Computed values

At the rVV10 level, Na₂TcI₆ (R3̄, rhombohedral) shows a bulk modulus of 19 GPa.
At the GGA-PBEsol level, MgTiO₃ (P1̄, triclinic) shows a bulk modulus of 72 GPa. In experiments on MgTiO3 (R-3), the bulk modulus is 161 GPa (single crystal, high-pressure single-crystal X-ray diffraction).
At the GGA-PBEsol level, LaNi₂Ga (P6₃/mmc, hexagonal) shows a bulk modulus of 93 GPa.
At the MACE-MPA-0 (machine-learned potential) level, VMoPt₁₂Pd₂ (I4/mmm, tetragonal) shows a bulk modulus of 243 GPa.
According to r2SCAN meta-GGA, Zn₇Ga₃ (P1̄, triclinic) has a bulk modulus of 67 GPa.
According to SevenNet-l3i5 (machine-learned potential), Mg2Zn8Se2TeS7 (Pm) has a bulk modulus of 60 GPa.
According to r2SCAN meta-GGA, Mn₄VPtC₂ (Immm, orthorhombic) has a bulk modulus of 312 GPa.
According to PET-OMAD-S (machine-learned potential), Ru4RhPt3 (P4mm) has a bulk modulus of 293 GPa.
At the GGA-PBEsol level, CsRbCdNiF₆ (F4̄3m, cubic) (remark: not the ground state) shows a bulk modulus of 72 GPa.
According to GGA-PBEsol, HfCoSi₂ (Cmcm, orthorhombic) has a bulk modulus of 180 GPa.
At the GGA-PBEsol level, CdHg₄S₂Se₃ (Imm2, orthorhombic) shows a bulk modulus of 55 GPa.
At the PET-OMat-S (machine-learned potential) level, Sc₃InTi₂Zn₂N₂ (Fmmm, orthorhombic) shows a bulk modulus of 104 GPa.